Calculated properties

ZrHfC2 [R-3m], -1% biaxial strain parallel to (0001) | PBEsol | a-axis length 3.247 Å | unit cell dimension c 16.16 Å | density ρ 9.920 g/cm3 | average nearest-neighbor distance 2.303 Å | shortest C nearest-neighbour distance 2.297 Å | d_max from C to its first coordination shell 2.319 Å
PbSiCSn [P3m1] | LDA | density ρ 7.678 g/cm3 | average nearest-neighbor distance 2.349 Å | a-axis length 3.257 Å | unit cell dimension c 17.23 Å | avg. 1NN shell distance (Pb site) 3.100 Å
4H-SiC, uniaxially strained by +3% along [0001] | EDIP (force field) | energy relative to the unstrained structure 11.63 meV/atom | σ (uniaxial, tension positive) 12.01 GPa
Hg4SeTe3 [P-43m], [111] axis strained by -3.6%, remaining dimensions unchanged | PBE (remark: without LO-TO splitting) | top zone-centre optical mode 149 cm^-1
ZnSc2O4 [Fd-3m], +1% biaxial strain in the (001) plane | rigid-ion Morse (force field) | cell volume per atom 12 Å³ per atom
wurtzite AlN [P63mc] | optB88-vdW | cell volume per atom 11 Å³ per atom; vs expt.: volume = 10.43 Å³/atom (diffraction)
Ga5P2As2Sb [Imm2] | PBEsol | lowest zone-center optical phonon frequency (negative if imaginary) 49.24 cm^-1
HfZrSi2O8 [I-4] | PW91 | calculated band gap 4.3 eV
Nb4CrN5 [I4/mmm] | PBEsol (remark: not the ground state) | ΔEf -1.0 eV/atom
GaSbTe3 [Cc] | SevenNet-l3i5 (machine-learned potential) | B0 13 GPa
ZnCd4Te5 [Imm2] | PBE | d_max from Cd to its first coordination shell 2.866 Å
Ga3AlAs4 [R3m], +1% uniaxial strain along [1-100] | PET-MAD-S 1.6 (machine-learned potential) | cell volume per atom 23 Å³ per atom